## SrBi2O6 [P-31m, trigonal], based on the r2SCAN crystal structure
G0W0@r2SCAN results
theoretical energy band gap: 3.14 eV
measured: band gap 1.93 eV (PbSb2O6 type)

## GGG (Gd3Ga5O12)
HSEsol results
theoretical energy band gap: 5.23 eV
measured: band gap 5.7 eV (garnet, 298 K)

## CaTaO2N [Pmc2_1, orthorhombic]
r2SCANh results
theoretical energy band gap: 2.67 eV
measured: CaTaO2N (perovskite, Pnma): band gap 2.4 eV

## cooperite (PtS), based on the r2SCAN crystal structure
HISS results
theoretical energy band gap: 2.26 eV
measured: optical gap 0.8 eV (tetragonal, B17, polycrystal)

## CoGa2O4 [Imma], on the r2SCAN+U structure
HISS results
theoretical energy band gap: 3.82 eV
measured: CoGa2O4 (spinel, Fd-3m): optical gap 3.55 eV (single crystal, ellipsometry)

## Sr2Si5N8 [Pmn2_1, orthorhombic], based on the r2SCAN crystal structure
G0W0@r2SCAN results
theoretical energy band gap: 5.09 eV
measured: optical gap 4.68 eV (at an unstated temperature, by diffuse reflection, on a powder)

## B1 SrS, based on the r²SCAN-rVV10 crystal structure
QSGW results
theoretical energy band gap: 5.06 eV
measured: band gap 4.1 eV (298 K)

## rutile ZnF2 [P4_2/mnm, tetragonal]
PBE results
theoretical energy band gap: 3.50 eV
measured: band gap 7.0 eV

## Cs2HgSe2 [Pbam, orthorhombic], based on the r²SCAN-rVV10 crystal structure
DD-r2SCANH with spin-orbit coupling results
theoretical energy band gap: 3.67 eV
measured: optical gap 2.9 eV (powder, diffuse reflectance onset)

## half-Heusler ErPdBi
PBE+D3 results
remark: 4f levels left out
theoretical energy band gap: 0.00 eV

## monoclinic double perovskite Sr2YNbO6
r2SCAN0 results
theoretical energy band gap: 6.07 eV
measured: band gap 3.9 eV (powder, diffuse reflectance)

## antifluorite Na2S [Fm-3m]
r2SCAN+D4 results
theoretical energy band gap: 3.12 eV

## Ba2Cu3O4Cl2 [I4/mmm]
HSE06+D3 results
theoretical energy band gap: 2.16 eV

## 1T-HfTe2
B3LYP results
remark: it relaxed far from the starting structure
theoretical energy band gap: 0.98 eV

## NiNb2O6 [Pbcn, orthorhombic]
HSE06 results
theoretical energy band gap: 4.28 eV
measured: band gap 2.2 eV (columbite-type orthorhombic)

## tetragonal BiOBr [P4/nmm], on the r2SCAN+rVV10 structure
r2SCANh results
theoretical energy band gap: 3.12 eV
measured: band gap 2.64 eV (matlockite, indirect)